First-principles data

Compound  Space group  System  expt.  Method  Computed direct gap E_g,dir [eV]
hafnium titanate (HfTiO₄)  Pmn2₁, No. 31  +3.38% shear strain between [001] and [010]  -  HSE06 hybrid DFT  5.119
YSc₂InN₄  R-3m, No. 166  -3.6% uniaxial strain along [0001], other dimensions held  -  HSE06 hybrid DFT  2.722
CaMg2Sb2  P-3m1  +1.2% uniaxial strain along [1-100]  -  PBE0@PBE  2.494
BaPbTi2O6  Amm2  -  -  HSE06 hybrid DFT  3.752
InBN₂  Aem2, No. 39  -  -  DFT-LDA  2.031
MgZn₂O₃  Imm2, No. 44  +2% uniaxial strain along [010]  MgZn2O3 (alloy, P63mc): band gap = 3.99 eV (film, optical transmission)  HSE06@PBE  3.120
YGaN₂  Pmc2₁, No. 26  on the lattice of InGaN2  -  DFT-LDA  2.178
HfSnSeS3  -  sheet, -1.6% uniaxial strain in its plane, at right angles to a shortest lattice vector  -  HSE06 hybrid DFT  0.947